| Formula | Symmetry | Case | measured | Functional | Remark | Result |
|---|---|---|---|---|---|---|
| MoWS3Se | P3m1, trigonal | W-site Nb (NbW) (site 1 of 2), 25% Nb | - | PBE | doubtful: the moment doesn't fit the electron count, so bands are partly filled on this k-mesh | net μ_spin per cell 0.534 μ_B; largest single-site spin moment (m_max) 0.473 μ_B |
| (0001)-oriented corundum-type In2O3 surface | R-3c, rhombohedral | 7.3 Å film | - | r²SCAN | - | surface energy γ 1.3 J/m² |
| (110)-oriented PbAu2P2 surface | Cmcm, orthorhombic | 12.7 Å film | - | PBE | doubtful | density of states within about 0.2 eV of the Fermi energy 0.319 states/eV per atom |
| Hf4CN3 | Cmmm, orthorhombic | Hf-site Mo (MoHf) (next to 2 C and 4 N), 1 in 16 | - | PBEsol | - | density of states within about 0.4 eV of the Fermi energy 0.260 states/eV per atom |
| TaSrO3 | R-3m, rhombohedral | - | - | r²SCAN | - | density of states within about 0.4 eV of the Fermi energy 0.224 states/eV per atom |
| hessite (Ag2Te) | - | - | volume 22.58 Å³/atom (295 K, diffraction) | PET-MAD-S 1.6 (machine-learned potential) | - | volume per atom 23 Å3/atom |
| NbTa3C2 | P2/m, monoclinic | C-site B (BC) (site 2 of 4), 25% B | - | r²SCAN | - | density of states within about 0.4 eV of the Fermi energy 0.406 states/eV per atom |
| (110)-oriented zincblende CdS surface | F-43m, cubic | 8.3 Å film | CdS (P63mc): electron affinity 4.8 eV (single crystal, photoemission) | HSE06 | - | electron affinity χ 3.9 eV |
| InBi2SbTe6 | - | ultrathin sheet | - | WC | - | calculated maximum gap around the Fermi energy 0.396 eV; calculated ε(lowest unoccupied) − ε(highest occupied) 0.396 eV |
| BaCl2 | Pnma | neutral Ba vacancy, 24-atom cell, Cl-rich | - | SevenNet-l3i5 (machine-learned potential) | - | E_f 0.7 eV |
| Al4GaBAs6 | Cm, monoclinic | - | - | PET-OMat-S (machine-learned potential) | - | bulk modulus K 72 GPa |
| GeSb2Te4 | - | ultrathin sheet | - | PBE | doubtful | VBM depth below vacuum 5.0 eV |